Computed values

Compound; Symmetry; System; Theory; Remark; Result; experimental value
double perovskite Cs2NaSmCl6; -; at a pressure of 4 GPa; GGA-PBEsol; -; "unit cell dimension a 10.27 Å; calculated density 3.995 g/cm³; mean nearest-neighbor separation 2.766 Å; distance from chlorine to the closest atom in its first coordination shell 2.543 Å; maximum first-shell bond length around chlorine 2.593 Å; (V − V_0)/V_0 -12.69 %"; Cs2NaSmCl6 (cubic elpasolite, Fm-3m) at ambient pressure: a = 10.834 Å (300 K)
tetragonal TiRh; -; (001)-plane biaxial strain: -1%; r²SCAN; -; "unit cell dimension a 2.912 Å; c-axis lattice parameter 3.455 Å; calculated density 8.548 g/cm³; mean nearest-neighbor separation 2.687 Å; distance from titanium to the closest atom in its first coordination shell 2.687 Å; maximum first-shell bond length around titanium 2.912 Å"; "unstrained TiRh (CuAu type, P4/mmm): a = 4.173 Å; unstrained TiRh (phase not stated): density = 8.31 g/cm³"
Au3Cu; Pmmn; -; r²SCAN; -; "unit cell dimension a 4.692 Å; unit-cell parameter b 5.593 Å; c-axis lattice parameter 4.932 Å; calculated density 16.79 g/cm³; mean nearest-neighbor separation 2.786 Å"; -
hexagonal diamond Si; P63/mmc; -2.4% biaxial strain in the (11-20) plane; r²SCAN; -; "unit cell dimension a 3.775 Å; c-axis lattice parameter 6.190 Å; calculated density 2.398 g/cm³; mean nearest-neighbor separation 2.315 Å; distance from silicon to the closest atom in its first coordination shell 2.315 Å; maximum first-shell bond length around silicon 2.337 Å"; "unstrained Si (Fd-3m): density = 2.33 g/cm³ (bulk); unstrained Si (δ, hP4, P63/mmc): a = 3.8, c = 6.28 Å (metastable, decompressed from β-Si)"
MnB2; P6/mmm; +1.2% [0001] uniaxial strain; GGA-PBEsol; -; "unit cell dimension a 2.980 Å; c-axis lattice parameter 2.916 Å; calculated density 5.668 g/cm³; mean nearest-neighbor separation 1.899 Å; distance from manganese to the closest atom in its first coordination shell 2.255 Å; maximum first-shell bond length around manganese 2.255 Å"; "unstrained MnB2 (P6/mmm): density = 5.3 g/cm³; unstrained MnB2 (hexagonal, P6/mmm): a = 3.009, c = 3.037 Å"
MoO3-II; P21/m; -1.5% [100] uniaxial strain; r²SCAN+rVV10; -; "unit cell dimension a 3.844 Å; unit-cell parameter b 3.696 Å; c-axis lattice parameter 7.079 Å; calculated density 4.889 g/cm³; mean nearest-neighbor separation 1.761 Å; distance from molybdenum to the closest atom in its first coordination shell 1.673 Å"; "MoO3 (P21/m): a = 3.954, b = 3.687, c = 7.095 Å (on the paper's own axes); unstrained MoO3 (molybdite, orthorhombic, Pnma): density = 4.692 g/cm³ (294 K)"
A15 Cr3Pt; -; -; r²SCAN; -; "unit cell dimension a 4.629 Å; calculated density 11.75 g/cm³; mean nearest-neighbor separation 2.383 Å; distance from chromium to the closest atom in its first coordination shell 2.315 Å; maximum first-shell bond length around chromium 2.835 Å"; a = 4.706 Å (diffraction)
TiWCSi; R3m; +2.4% biaxial strain in the (0001) plane; r²SCAN; -; "unit cell dimension a 3.148 Å; c-axis lattice parameter 18.65 Å; calculated density 8.459 g/cm³; mean nearest-neighbor separation 2.254 Å; distance from titanium to the closest atom in its first coordination shell 2.124 Å; maximum first-shell bond length around titanium 2.124 Å"; -
C5H12Cl2N2Pd; P212121; -; r²SCAN+rVV10; -; "unit cell dimension a 7.123 Å; unit-cell parameter b 10.20 Å; c-axis lattice parameter 11.65 Å; calculated density 2.176 g/cm³; mean nearest-neighbor separation 1.234 Å; maximum first-shell bond length around chlorine 2.814 Å"; a = 7.213, b = 10.595, c = 11.664 Å (150 K, diffraction, on the paper's own axes)
β-KrF2; P42/mnm; -; HSE06+D3; -; "unit cell dimension a 4.652 Å; c-axis lattice parameter 5.852 Å; calculated density 3.194 g/cm³; mean nearest-neighbor separation 1.878 Å; distance from krypton to the closest atom in its first coordination shell 1.878 Å; maximum first-shell bond length around krypton 1.878 Å"; "a = 4.585, c = 5.827 Å (193 K); KrF2 (solid): density = 3.24 g/cm³"
Ru; -; -; GGA-PBEsol; -; "unit cell dimension a 2.689 Å; c-axis lattice parameter 4.250 Å; calculated density 12.61 g/cm³; mean nearest-neighbor separation 2.632 Å"; a = 2.706 Å (hexagonal close-packed), density = 12.3 g/cm³ (hexagonal, 298 K)
Cu2HgGeSeTe3; Cm; -; r²SCAN; -; "unit cell dimension a 8.609 Å; unit-cell parameter b 8.628 Å; c-axis lattice parameter 7.248 Å; calculated density 6.563 g/cm³; mean nearest-neighbor separation 2.520 Å; conventional unit cell angle β 125.9 degrees"; -
CO; Pnma; -; HSE06+D3; -; "unit cell dimension a 7.528 Å; unit-cell parameter b 5.855 Å; c-axis lattice parameter 3.991 Å; calculated density 1.058 g/cm³; mean nearest-neighbor separation 1.131 Å; distance from oxygen to the closest atom in its first coordination shell 1.131 Å"; CO (solid): density = 0.929 g/cm³
Fe2PdMn6; C2/m; (001)-plane biaxial strain: +0.8%; GGA-PBEsol; "not the ground state; doubtful"; "unit cell dimension a 7.977 Å; unit-cell parameter b 3.519 Å; c-axis lattice parameter 7.539 Å; calculated density 9.123 g/cm³; mean nearest-neighbor separation 2.407 Å; distance from manganese to the closest atom in its first coordination shell 2.370 Å"; -
HfSn3S7Se; R3m; (0001)-plane biaxial strain: -1.6%; HSE06; -; "unit cell dimension a 7.326 Å; c-axis lattice parameter 18.08 Å; calculated density 4.967 g/cm³; mean nearest-neighbor separation 2.563 Å; distance from sulfur to the closest atom in its first coordination shell 2.545 Å; maximum first-shell bond length around sulfur 2.568 Å"; -
Zr6CrAs2; P-62m; -; r²SCAN; -; "unit cell dimension a 7.478 Å; c-axis lattice parameter 3.648 Å; calculated density 7.042 g/cm³; mean nearest-neighbor separation 2.757 Å; distance from chromium to the closest atom in its first coordination shell 2.595 Å; maximum first-shell bond length around chromium 2.595 Å"; -